We ran GGA-PBE on WGeSi(110) surface (space group I4mm) (4.6 Å thick film) and found that its work function is 4.51 eV. When CuMgSe₂(100) surface (space group Pmn2₁) (6.0 Å thick film) is calculated with GGA-PBEsol, the work function is 5.44 eV. When hcp Ag(0001) surface (space group P6₃/mmc) (21.1 Å thick film) is calculated with GGA-PBE (remark: doubtful: the k-mesh, or the interpolation on it, may be too coarse), the work function is 4.45 eV. Measurements on Ag (fcc, Fm-3m) find a work function of 4.31 eV (thermal work function). When pyrite-type PdSe₂(100) surface (9.5 Å thick film) is calculated with GGA-PBEsol, the work function is 4.81 eV. In experiments on PdSe2 (puckered pentagonal layered, Pbca), the work function is 4.88 eV (film, 20 layers, Kelvin probe force microscopy). When Ru(001) surface (space group Fm-3m) (9.4 Å thick film) is calculated with LDA, the work function is 5.21 eV. Measurements on Ru (P63/mmc) find a work function of 5.44 eV (single crystal, (001) face). We ran RPBE on a (100)-oriented slab of ordered W₀.₅Mo₀.₅Si₂ (thickness ≈ 8 Å, indexed as {001} in the underlying tetragonal cell, As substituted for the outermost Si) and found that its work function is 4.66 eV. We ran r²SCAN on La substituting for Hf in a sheet of HfTiSe4 (1 in 6) (remark: doubtful) and found that its work function is 6.04 eV. When ordered Ta₀.₅Nb₀.₅C(110) surface (space group P4/mmm) (6.7 Å thick film) is calculated with GGA-PBEsol, the work function is 3.56 eV. When a 2D sheet of MoSnS₄ (space group Cm) (layer number N = 1) is calculated with r²SCAN, the work function is 6.08 eV. When the (11-20) surface of 6R-CaSi2 (space group R-3m) (5.8 Å film) is calculated with r²SCAN, the work function is 3.69 eV. We ran PBE+D3(BJ) on dhcp Al(10-10) surface (12.4 Å thick film) and found that its work function is 4.06 eV. In the lab, Al (phase not stated) shows a work function of 4.28 eV (polycrystal or average over low-index faces). When NbC(11-20) surface (space group P6₃/mmc) (7.8 Å thick film) is calculated with GGA-PBEsol, the work function is 3.79 eV. Experimentally, NbC (Fm-3m) has a work function of 3.8 eV. We ran GGA-PBEsol on a 2D sheet of SnHfS₂Se₂ and found that its work function is 6.11 eV. When a P_{Te} center in a sheet of PtTe₂ (12.5% P doping) is calculated with r²SCAN (remark: doubtful), the work function is 4.74 eV. We ran GGA-PBE on L21 GaMnCo₂(110) surface (8.1 Å thick film) and found that its work function is 4.69 eV. When the (001) surface of rock-salt HfN (space group Fm-3m) (6.8 Å film) is calculated with GGA-PBEsol, the work function is 2.38 eV. In experiments on HfN (Fm-3m), the work function is 3.7 eV. We ran PBE+D3(BJ) on the (100) surface of LaCuAl3 (space group I4mm) (6.5 Å film) and found that its work function is 3.76 eV. When Zr₂BC(10-10) surface (space group R-3m) (4.8 Å thick film) is calculated with AM05, the work function is 2.92 eV. We ran GGA-PBEsol on a 2D sheet of TiSe₂ and found that its work function is 5.41 eV. We ran r²SCAN on NiAs-type CrTe(11-20) surface (4.0 Å thick film) and found that its work function is 4.45 eV. When a 2D sheet of BiNbCl (space group P3m1) (N = 2 layers) is calculated with PBE+D3(BJ), the work function is 3.75 eV. When CuCoFe₂(110) surface (space group Pmmm) (6.2 Å thick film) is calculated with GGA-PBE, the work function is 4.81 eV. We ran GGA-PBEsol on the (100) surface of ZrTiGeSi3 (space group C2) (6.5 Å film) and found that its work function is 4.15 eV. When NiLaSi(110) surface (space group I4₁md) (5.8 Å thick film) is calculated with GGA-PBEsol, the work function is 3.31 eV.